First-principles data

Formula & Symmetry & Case & Theory & Remark & Result & lab value \\
\hline
NbMo$_{5}$ & No. 65 & - & DFT-PBEsol & - & longitudinal wave speed c$_{L}$ in a polycrystal 6.429 km s⁻¹; transverse elastic wave velocity in the polycrystal 3.390 km s⁻¹; Debye characteristic temperature from elastic data 451.2 K & - \\
SnGe4Si & P3m1 & - & DFT-PBEsol & - & V/N 24.1 Å3/atom & - \\
Mg$_{3}$PtZn$_{2}$ & No. 123 & using the Mg$_{3}$PtAu$_{2}$ cell parameters & r2SCAN+SOC & - & near-Fermi-level density of states (DOS, window half-width ≈ 0.2 eV) 0.268 states/eV per atom & - \\
CoMn$_{3}$Ni$_{4}$ & No. 123 & +2.4% uniaxial strain parallel to [110] & MEAM (force field) & not the ground state; without LO-TO splitting & highest optical phonon frequency at Γ 289 1/cm & - \\
epsilon-Cu3Sn & Pmmn & +4.5% shear strain between [010] and [100] & optB86b-vdW & - & near-Fermi-level density of states (DOS, window half-width ≈ 0.2 eV) 0.267 states/eV per atom; E(ε) − E(0) 5.173 meV per atom; τ 2.515 GPa & - \\
HfZr2Se3S3 & P1 & - & HSE06+D3(BJ) & - & calculated minimum direct band gap 1.817 eV & - \\
Cd4SnS3Se2 & Imm2 & - & DFT (r2SCAN) & - & compression modulus 71 GPa & - \\
NaAlAsH & No. 186 & - & DFT-PBEsol & without LO-TO splitting & highest optical phonon frequency at Γ 1604 1/cm & - \\
Sc$_{2}$SnSe & No. 166 & - & DFT (LDA) & - & heat of formation -1.21 eV/atom & - \\
Cs$_{2}$YbCl$_{4}$ & No. 139 & pressurized to 3 GPa & DFT-PBEsol & - & V/N 30.8 Å3/atom & - \\
WTaSi$_{2}$ & No. 187 & using the WMoSi$_{2}$ cell parameters & BEEF-vdW & - & near-Fermi-level density of states (DOS, window half-width ≈ 0.2 eV) 0.543 states/eV per atom; mean Fermi velocity ⟨v$_{F}$⟩ 4.591 10⁵ m/s & - \\
Cd$_{5}$S$_{2}$Se$_{3}$ & No. 160 & +1% isotropic strain within the (0001) plane & hybrid DFT (HSE06) & - & relative change in the (0001) interplanar spacing -0.825 % & - \\
Zr$_{4}$Ti$_{3}$VAs$_{4}$ & No. 12 & - & DFT-PBEsol & - & heat of formation -1.04 eV/atom & - \\
MgCdHg$_{2}$S$_{4}$ & No. 121 & - & DFT-PBEsol & doubtful & direction-averaged lattice contribution to the thermal conductivity at 300 K 1.576 W/m·K; κ$_{L}$ perpendicular to c at 300 K 1.747 W/m·K; c-axis lattice thermal conductivity at 300 K 1.235 W/m·K; Tr(κ$_{L}$)/3 at 300 K with zero isotopic mass variance 1.589 W/m·K; one-third of the trace of the high-frequency dielectric tensor 7.397; zero-frequency electronic refractive index (directional average) 2.720 & - \\
YNi$_{3}$Cu$_{2}$ & No. 191 & - & SevenNet-l3i5 (machine-learned potential) & - & c$_{44}$ 40.66 GPa; ν$_{VRH}$ 0.336; longitudinal wave speed c$_{L}$ in a polycrystal 5.091 km s⁻¹; transverse elastic wave velocity in the polycrystal 2.533 km s⁻¹; Debye characteristic temperature from elastic data 350.7 K & - \\
ScPdSi & No. 194 & - & DFT-PBEsol & - & shear modulus (VRH average) 62.85 GPa; E$_{Hill}$ 163.0 GPa; c$_{11}$ 279.4 GPa; c$_{12}$ 122.7 GPa; c$_{13}$ 92.67 GPa; c$_{33}$ 132.4 GPa & - \\
Sn$_{2}$Ge$_{2}$Se$_{2}$STe & No. 6 & - & rVV10 & - & hole effective mass (harmonic mean over directions) 0.339 m_0; shear modulus (VRH average) 14.78 GPa; E$_{Hill}$ 37.43 GPa; highest Gamma-point phonon wavenumber of the calculated cell 254.3 1/cm; enthalpy of mixing ΔH$_{mix}$ from the Pm end members Sn$_{2}$Ge$_{2}$Se$_{3}$Te and Sn$_{2}$Ge$_{2}$S$_{3}$Te -2.731 meV per atom; ν$_{VRH}$ 0.266 & - \\
Ag$_{2}$Zn$_{3}$ & No. 166 & - & DFT (LDA) & - & near-Fermi-level density of states (DOS, window half-width ≈ 0.2 eV) 0.214 states/eV per atom & - \\
ScCuCoGa & No. 216 & - & DFT-PBEsol & - & c$_{44}$ 68.73 GPa; isotropically averaged Drude plasma energy 4.674 eV; direction-averaged ρλ 8.962 10⁻¹⁶ Ω m²; ν$_{VRH}$ 0.346; longitudinal wave speed c$_{L}$ in a polycrystal 5.297 km s⁻¹; transverse elastic wave velocity in the polycrystal 2.571 km s⁻¹ & - \\
AlCu & No. 191 & -1.2% uniaxial strain parallel to [1-100] & DFT (r2SCAN) & - & near-Fermi-level density of states (DOS, window half-width ≈ 0.2 eV) 0.285 states/eV per atom; E(ε) − E(0) 0.805 meV per atom; stress along the uniaxial loading direction (positive for tension) -1.481 GPa & - \\
RuIn3 & P42/mnm & +1.6% uniaxial strain along [110] & MACE-MPA-0 (machine-learned potential) & - & E(ε) − E(0) 2.174 meV per atom; stress along the uniaxial loading direction (positive for tension) 1.908 GPa & - \\
Cu3Au-type AuAg$_{3}$ & - & - & rSCAN & - & V/N 17.3 Å3/atom & - \\
Sr2OI2 & Ibam & -1% biaxial strain in the (100) plane & r2SCAN+D4 & - & V/N 31.6 Å3/atom & unstrained Sr2OI2 (Ibam): volume = 31.09 Å³/atom (173 K, diffraction) \\
ScInN2 & P-3m1 & - & SCAN & - & calculated minimum direct band gap 1.521 eV & - \\